DFT results

Mn₃Al₈O₁₈ [R3̄] by r2SCAN+U, Reuss's bound at 300 K → Reuss bound on the bulk modulus at T = 300 K calculated with r²SCAN+U 240.4 GPa
zinc chromite [Fd3̄m] by r2SCAN+U, Reuss's bound at 300 K → Reuss bound on the bulk modulus at T = 300 K calculated with r²SCAN+U 192 GPa; vs lab value: bulk modulus = 183.1 GPa (spinel)
MnU₂O₆ [P4₂/mnm] by r2SCAN+U, Reuss's bound at 300 K → Reuss bound on the bulk modulus at T = 300 K calculated with r²SCAN+U 127 GPa